Calculated properties

cubic Na3Sb (Fm-3m), -1% uniaxial strain parallel to [001] by revM06 -> calculated band-gap energy 2.68 eV [measured: Na3Sb (hexagonal, Na3As type, P63/mmc): band gap 1.1 eV (n-type)]
Zn2MgRbKSe4 (Cm) by AM05 -> calculated band-gap energy 1.91 eV
AlInP2 (P-4m2), +0.5% isotropic strain within the (110) plane by DD-RSH-CAM -> calculated band-gap energy 2.22 eV [measured: In0.5Al0.5P (zincblende random alloy, F-43m): smallest direct gap 2.6 eV (film, low-temperature optical absorption)]
Ag2BaSiSe4 (I-42m), +0.5% isotropic strain within the (001) plane by HSE06 -> calculated band-gap energy 1.20 eV [measured: unstrained Ag2BaSiSe4 (tetragonal, I-42m): band gap 1.83 eV]
RhZnScO4 (Imma), +0.75% isotropic strain within the (100) plane by HSE06 -> calculated band-gap energy 2.61 eV
CdGaInO4 (Imma), with the lattice vectors of InGaZnO4 by LDA -> calculated band-gap energy 1.52 eV
wurtzite CdS (P63mc), +2% uniaxial strain along [11-20] by RS-DDH -> calculated band-gap energy 2.24 eV [measured: unstrained CdS (hexagonal, P63mc): band gap 2.42 eV]
Si7C (Amm2), +3.38% [100]/[001] shear strain by SCAN+rVV10 -> calculated band-gap energy 0.00 eV
CaLaZn2As2 (P-3m1) by HSE06 -> calculated band-gap energy 0.00 eV
GaAlNi4Zr4Sb2 (I-4) by SCAN -> calculated band-gap energy 0.69 eV
In2AlMg (I-4m2) by TM -> calculated band-gap energy 0.00 eV
Al2Ga2PAs3 (Fmm2), +0.75% isotropic strain within the (001) plane by r2SCAN+D4 -> calculated band-gap energy 1.62 eV
Y6Pd2LiAg3 (I4mm) by r2SCAN -> calculated band-gap energy 0.00 eV
Zr2TiN (Immm) by HSE06 -> calculated band-gap energy 0.00 eV
full-Heusler SnPd2Lu, +2.25% [001]/[110] shear strain by WC -> calculated band-gap energy 0.00 eV [measured: unstrained SnPd2Lu (Fm-3m): band gap 0 eV (a metal, no gap)]
SiGe9 (I-4m2) by HSE06 -> calculated band-gap energy 0.87 eV
NiZnRuTa (Pmmm) by r2SCAN -> calculated band-gap energy 0.00 eV
GaInScN3 (P3m1), at p = 6 GPa by HSE06 -> calculated band-gap energy 2.88 eV
BrCl (Cmcm), +1% isotropic strain within the (100) plane by LDA (VWN) -> calculated band-gap energy 1.72 eV
Cs2HgClBr3 (Immm), +0.5% biaxial strain in the (100) plane by PBEsol -> calculated band-gap energy 1.19 eV
MgGeO3 (C2/m) by HSE06 -> calculated band-gap energy 4.81 eV [measured: MgGeO3 (Pbca): optical gap 5.68 eV (polycrystal, 295 K, diffuse reflectance)]
Na2GeBr2Cl2 (Cmmm) by HSE06 -> calculated band-gap energy 3.69 eV
SiGe3O8 (P-4), -1.2% isotropic strain within the (001) plane by HSE06 -> calculated band-gap energy 6.17 eV
RbMgAgTe2 (I-4m2), -1% uniaxial strain along [001] by r2SCAN -> calculated band-gap energy 2.07 eV
w-BN (P63mc), +0.5% isotropic strain within the (11-20) plane by HSE06 -> calculated band-gap energy 6.64 eV [measured: unstrained BN (hexagonal, P63/mmc): band gap 6.4 eV (approximate)]
Mg2Si2PSbAs2 (C2), +1.5% isotropic strain within the (001) plane by DD-RSH-CAM -> calculated band-gap energy 1.63 eV
RaNa4P2 (R-3m), -1% uniaxial strain parallel to [1-100] by N12-SX -> calculated band-gap energy 1.42 eV
YLiOSe (R3m) by HSE06 -> calculated band-gap energy 3.01 eV
ZrSe2I2 (C2/m) by r2SCAN+D3(BJ)-ATM -> calculated band-gap energy 1.42 eV
NbCs3O2S2 (Imm2) by HSE06 -> calculated band-gap energy 4.02 eV
K2NiF4-type SnBa2O4, -1% uniaxial strain parallel to [001] by DD-RSH-CAM -> calculated band-gap energy 5.64 eV
NbY3O7 (Cmcm) by B3LYP -> calculated band-gap energy 4.70 eV